ordered Sr0.75Ca0.25Br2 [I4/mmm], under uniaxial strain of -1.5% in the [001] direction by PBEsol (remark: without LO-TO splitting) -> top zone-centre optical mode 155 1/cm
SnIn2S [I-42d] by r2SCAN -> ΔHf -0.3 eV/atom
Ga5CoLa [P4/mmm] by r2SCAN -> lowest optical phonon frequency at Γ (imaginary shown as negative) 43.31 1/cm
TiTe2Se [P2_1/m] by r2SCAN (remark: doubtful: it includes the strain energy of another functional's geometry) -> ΔHf -0.7 eV/atom
Mg2CaSb2 [P-3m1] by LDA -> volume 27 Å^3/atom; vs experiment: volume 28.51 Å³/atom (diffraction)
Nb6As5P [P-62m] by r2SCAN -> ρ_calc 7.686 g cm⁻³, mean NN distance 2.595 Å, a-axis lattice constant 5.914 Å, unit cell dimension c 6.870 Å, mean distance between the niobium site and the 6 closest atoms 2.615 Å
PdNi3 [I4/mmm], lattice parameters set to Pt3Pd values by HSE06 (remark: doubtful: the run may have ended in a false, metastable or unconverged electronic or spin state) -> lowest optical phonon frequency at Γ (imaginary shown as negative) 107.3 1/cm
LuSb2O4Cl [P4/mmm], (100) in-plane biaxial strain of +0.8% by MACE-MPA-0 (machine-learned potential) -> volume 15 Å^3/atom
Au8SF6 [R-3] by r2SCAN+D3(BJ)-ATM -> ΔHf -0.5 eV/atom
RhPt2Zn [Cmmm], -4.5% biaxial strain in the (001) plane, other dimensions held by PBEsol -> density of states N(E) averaged over approximately EF ± 0.2 eV 0.706 states/eV per atom, ⟨vF⟩ 5.307 10⁵ m/s, strain energy 122.4 meV atom⁻¹, direction-averaged in-plane stress σip (positive for tension) -34.26 GPa
ScAl5N6 [P3m1], +3% biaxial strain in the (0001) plane by r2SCAN -> calculated lowest direct bandgap 3.527 eV
Ag2CO3 [P21/m] by PET-OMAD-S (machine-learned potential) (remark: without LO-TO splitting) -> top zone-centre optical mode 1479 1/cm